Calculated properties

Compound  Space group  System  Method  Remark  Result  measured
In3GaPAs3  P3m1  -  PBE0  -  calculated minimum vertical band gap 1.191 eV  -
zirconium ruthenium germanide Zr3Ru4Ge4  Immm  -  r²SCAN  -  density of states within about 0.4 eV of the Fermi energy 0.634 states/eV per atom  -
NaTaO3  Fd-3m  -  r²SCAN  doubtful: it includes the strain energy of another functional's geometry  ΔEf -2.82 eV per atom  NaTaO3 (orthorhombic perovskite, Pnma): formation enthalpy -1378 kJ/mol (powder, 298 K, oxide melt solution calorimetry with thermochemical cycle)
tantalum tungsten silicide Ta3W2Si3  Imm2  -  PBEsol  -  cell volume per atom 15.6 A^3/atom  -
Ag2HgSiOTe3  Cm  -  mBJ  -  me* 0.21 m₀  -
Hf2Au4Cd3 intermetallic  P-3m1  -  SOGGA  -  density of states within about 0.2 eV of the Fermi energy 0.404 states/eV per atom  -
NaSbTe2  Fdd2  -  LDA  doubtful: the cells may differ in a second way, such as a distortion that only some of them made, so their differences needn't come from the stated change  calculated energy gap 0.69 eV  NaSbTe2 (alloy, Fm-3m): band gap 0.47 eV
Be5Fe  F-43m  -3% uniaxial strain along [001]  HSE06  -  calculated energy gap 0.00 eV  -